Calculated properties

Within HSE06, stannite Cu2ZnGeSe4 is found to have a calculated smallest direct gap of 0.788 eV. In experiments on Cu2ZnGeSe4 (I-4), the band gap is 1.38 eV (powder, diffuse reflectance).